Crystal; Space group; Theory; Bulk modulus [GPa]; experimental value
calcite-type aluminum orthoborate; -; r²SCAN; 227; bulk modulus = 207.2 GPa (synchrotron powder XRD in a diamond anvil cell at room temperature)
Sn5Se7; C2/m, no. 12; r²SCAN+rVV10; 36; -
Ba3AlSb3; Cmce; r²SCAN+rVV10; 35; -
HoCoGe3; I4mm, no. 107; r²SCAN; 110; -